{"compound": "RbGa₃", "space_group": "I-4m2", "method": "HSE06", "calculated least direct gap [eV]": 0.77, "calculated band gap with spin-orbit coupling [eV]": 0.55}
{"compound": "SrRuSi", "space_group": "P4/nmm", "method": "PBEsol", "bulk modulus [GPa]": 35}
{"compound": "Tl2CeO3", "space_group": "C2/m", "method": "r2SCAN", "density [g/cm³]": 8.85, "energy above competing phases [meV/atom]": 144, "cohesive energy [eV/atom]": 4.82}
{"compound": "Mo3Fe3SiP2", "space_group": "P-62m", "method": "r2SCAN", "shear modulus [GPa]": 94, "Young's modulus [GPa]": 248}
{"compound": "boron nitride", "space_group": "F-43m", "method": "r2SCAN", "shear modulus [GPa]": 403, "Young's modulus [GPa]": 901, "measured": "shear modulus 399 GPa (zincblende, single crystal, Brillouin scattering), Young's modulus 890 GPa (cubic, polycrystal, sintered single-phase compact)"}
{"compound": "Pr₂ScGaO₆", "space_group": "P2₁/c", "method": "HSE06", "remark": "4f levels left out", "calculated least direct gap [eV]": 6.14, "calculated band gap with spin-orbit coupling [eV]": 6.13}
{"compound": "K3IrSn12", "space_group": "Fm-3", "method": "r2SCAN+rVV10", "density [g/cm³]": 5.22, "energy above competing phases [meV/atom]": 136, "cohesive energy [eV/atom]": 3.33, "states at Fermi level [per eV per atom]": 0.08}
{"compound": "KTlIn2Se4", "space_group": "P4/mcc", "method": "HSE06", "calculated least direct gap [eV]": 2.81, "calculated band gap with spin-orbit coupling [eV]": 2.43}
{"compound": "BaCoGaGe₂", "space_group": "I4mm", "method": "r2SCAN", "volume [Å³ per atom]": 20.7}
{"compound": "Na₂Zn₂Al₇P₉", "space_group": "Imm2", "method": "LAK", "net moment [μB per atom]": 0.00}
{"compound": "Ca₄LaV₃O₁₃", "space_group": "P-3", "method": "r2SCAN+U", "calculated least direct gap [eV]": 1.94}
{"compound": "Li₃Hf₉Ni₃Pd₅PtAl₃Sn₆", "space_group": "Cm", "method": "HSE06", "calculated band gap [eV]": 0.76}
{"compound": "K₂HfO₃", "space_group": "Pnma", "method": "r2SCAN", "volume [Å³ per atom]": 17.6}
{"compound": "Heusler Fe₂TiGa", "method": "r2SCAN", "energy of formation [eV per atom]": -0.19}
{"compound": "CaW₄Ru₄₅Os₆", "space_group": "P-6m2", "method": "r2SCAN", "bulk modulus [GPa]": 327}
{"compound": "InMo3Re3Te6Se2", "space_group": "R3", "method": "r2SCAN+rVV10", "density [g/cm³]": 8.68, "energy above competing phases [meV/atom]": 43, "cohesive energy [eV/atom]": 4.65}
{"compound": "potassium thiogallate", "space_group": "C2/c", "method": "HSE06", "calculated least direct gap [eV]": 3.78, "calculated band gap with spin-orbit coupling [eV]": 3.78, "density [g/cm³]": 2.84, "energy above competing phases [meV/atom]": -126}
{"compound": "CsNbTeO₆", "space_group": "P312", "method": "G0W0 with spin-orbit coupling", "calculated band gap [eV]": 4.33}
{"compound": "Sc3ZrP4", "space_group": "Pm-3m", "method": "r2SCAN+rVV10", "density [g/cm³]": 3.92, "energy above competing phases [meV/atom]": -1, "cohesive energy [eV/atom]": 5.79, "states at Fermi level [per eV per atom]": 0.21}
{"compound": "Pt₅Cu(116)", "space_group": "I4/mmm", "method": "PBEsol", "surface energy [J/m²]": 1.82}
{"compound": "lead pyrotantalate", "space_group": "Cmmm", "method": "r2SCAN+rVV10", "net moment [μB per atom]": 0.00}
{"compound": "WMoSe₂S₂", "space_group": "Cmc2₁", "method": "HSE06+D3", "net moment [μB per atom]": 0.00}
{"compound": "KTi₃Nb₂N₆", "space_group": "P-3m1", "method": "r2SCAN", "mean surface energy of the equilibrium shape [J/m²]": 0.90, "share of the equilibrium shape on its main form of face [%]": 51, "flatness of the equilibrium shape": 2, "elongation of the equilibrium shape": 1, "sphericity of the equilibrium shape": 0.78, "formation energy of a 5 nm particle [eV per atom]": -1.355}
{"compound": "Zn2As2O7", "space_group": "C2/c", "method": "r2SCAN, Reuss's bound at 300 K", "Reuss bulk modulus at 300 K by r2SCAN [GPa]": 81.4}